DFT results

1. B4P3Sb (space group Amm2), ε = +1.5% along [100], all other strain components zero: hybrid DFT (HSE06) computed bandgap energy 1.2 eV
2. Ca5MgS6 (space group C2/m): M06 computed bandgap energy 4.5 eV
3. ordered Ti0.5Hf0.5 (space group P4/mmm): PBEsol+SOC computed bandgap energy 0.0 eV
4. AuNiS2 (space group R-3m): hybrid DFT (HSE06) computed bandgap energy 0.0 eV
5. Ba2LaRuO6 (space group R-3): PBEsol+DMFT (remark: not the ground state) computed bandgap energy 1.2 eV
6. ScRhNiCu (space group F-43m): hybrid DFT (HSE06) computed bandgap energy 0.0 eV
7. Ta4CoSi (space group I422), +1.6% uniaxial strain along [110]: r²SCAN+rVV10 computed bandgap energy 0.0 eV
8. In2GeS (space group R-3m), cell parameters taken from In2SiS: HSE03 computed bandgap energy 0.0 eV
9. HfZrO4 (space group I-4m2), -1.5% biaxial strain in the (001) plane: DD-r²SCANH computed bandgap energy 6.9 eV
10. Pt4Te4SSe3 (space group Cm): HISS computed bandgap energy 0.0 eV
11. Sc2Pt2BiSb (space group P-4m2): r²SCANh computed bandgap energy 0.6 eV
12. YPdCdGe2 (space group F222): AM05 computed bandgap energy 0.0 eV
13. Pt3S2 (space group R32): WC computed bandgap energy 0.0 eV
14. Fr2MoOCl5 (space group I4mm): DFT-PBEsol computed bandgap energy 0.6 eV
15. Ga3AlN2Sb2 (space group P3m1): hybrid DFT (HSE06) computed bandgap energy 0.0 eV
16. Ta2NbAsB2 (space group Amm2), cell parameters taken from Ta2NbAsP2: HSE12s computed bandgap energy 0.0 eV
17. SnPbGe2Te6 (space group P312), under biaxial strain of +1% in the (0001) plane, other dimensions fixed: HSE12s+SOC computed bandgap energy 0.0 eV
18. monoclinic Cu2SiS3 (space group Cc), shear strain of +1.8% between the [010] and [100] directions: ωB97X computed bandgap energy 7.5 eV; vs experimental value: unstrained Cu2SiS3 (Cc): band gap = 2.56 eV (powder)
19. LaAlGe (space group I4_1md), cell parameters taken from LaNiGe: hybrid DFT (HSE06) computed bandgap energy 0.0 eV; vs experimental value: unstrained LaAlGe (body-centred tetragonal, LaPtSi type, I41md): band gap = 0 eV (metallic, no gap)
20. ordered CdS0.8Se0.2 (space group Cm), uniaxially strained by +3% along [010]: hybrid DFT (HSE06) computed bandgap energy 1.9 eV
21. PdCu (space group P-6m2): SCAN computed bandgap energy 0.0 eV; vs experimental value: PdCu (Pm-3m): band gap = 0 eV (metallic, no gap)
22. TiRhPtAl (space group I-4m2): hybrid DFT (HSE06) computed bandgap energy 0.0 eV
23. LaPt4Al3 (space group R-3m), +2.25% (11-20) biaxial strain: hybrid DFT (HSE06) computed bandgap energy 0.0 eV
24. TiAg2Zn (space group I4/mmm): DFT (r2SCAN) computed bandgap energy 0.0 eV